## hexagonal ZrNiSn [P6_3mc, No. 186], on the lattice of ZrPdSn
DFT-HSE06 results
computed bandgap: 0.00 eV
measured: unstrained ZrNiSn (F-43m): band gap = 0.46 eV (activation of high-temperature resistivity)

## monoclinic PbZn3TeSeS2 [Pm, No. 6]
DFT-r2SCAN results
computed bandgap: 1.40 eV

## Cr3Mo2WB6 [C2], on the lattice of Ta3Mo2WB6
HISS results
computed bandgap: 0.00 eV

## wurtzite InP [P6_3mc, No. 186], +1.5% uniaxial strain along [1-100]
DFT-r2SCAN results
computed bandgap: 1.03 eV
measured: InP (P63mc): band gap = 1.42 eV (nanostructure, 300 K, photoluminescence)

## Be2Zn3S2Se3 [R3m]
DFT-HSE06 results
computed bandgap: 3.20 eV

## orthorhombic GaAl2N3 [Imm2, No. 44]
DD-r2SCANH results
computed bandgap: 5.28 eV
measured: GaAl2N3 (alloy, P63mc): band gap = 4.87 eV (film, optical transmittance and reflectance)

## tetragonal PdNi2Al [P4/mmm, No. 123], at 5 GPa
HSE12 results
remark: doubtful: the cell isn't fully relaxed
computed bandgap: 0.00 eV

## orthorhombic YInO3 [Pnma, No. 62], at 3 GPa
DFT-PBEsol results
computed bandgap: 2.89 eV
measured: YInO3 (P63cm) at ambient pressure: band gap = 3.8 eV (powder, diffuse reflectance edge)

## Au4AgSn3 [Pmm2]
TM results
computed bandgap: 0.00 eV

## tetragonal YGeS [P4/nmm, No. 129]
DFT-HSE06 results
computed bandgap: 0.00 eV

## hexagonal Ge2Bi2Te5
evGW0@PBEsol results
computed bandgap: 0.91 eV

## trigonal BaLaSi2Ge2 [P-3m1, No. 164], on the lattice of BaLaAl2Ge2
SCAN+rVV10 results
computed bandgap: 0.00 eV

## BaSrAg4Ge2Si2 [Amm2], +4.5% biaxial strain in the (001) plane, other dimensions held
DFT-HSE06 results
computed bandgap: 0.00 eV

## rhombohedral SnGe4SSe4 [R3m, No. 160]
DFT-r2SCAN results
computed bandgap: 0.39 eV

## rhombohedral Ti3SeS5 [R3, No. 146]
HSE06+D3(BJ) results
computed bandgap: 0.25 eV

## trigonal Ir2Ni [P-3m1, No. 164], -1% uniaxial strain along [11-20]
DFT-HSE06 results
computed bandgap: 0.00 eV

## triclinic W2SeSTe2 [P1, No. 1]
SCAN results
computed bandgap: 1.13 eV

## MgIn2Se4 [I-42m]
DSH results
computed bandgap: 2.51 eV

## tetragonal NaLiTeO4 [I-4, No. 82]
B3LYP results
computed bandgap: 4.89 eV

## rhombohedral Li5HF4 [R-3m, No. 166], +2% biaxial strain in the (0001) plane
DFT-HSE06 results
computed bandgap: 6.45 eV

## rhombohedral Al5PBi2Sb2 [R3m, No. 160], +1.6% biaxial strain in the (0001) plane
HISS results
computed bandgap: 0.73 eV

## rhombohedral Pb3GeS3Se [R3m, No. 160], on the lattice of Pb3SnS3Se
HISS results
computed bandgap: 1.21 eV

## cubic Pt2CuAl [Fm-3m, No. 225]
DFT-HSE06 results
computed bandgap: 0.00 eV

## trigonal MgLaCuP2 [P3m1, No. 156], on the lattice of MgYCuP2
DFT-HSE06 results
computed bandgap: 0.87 eV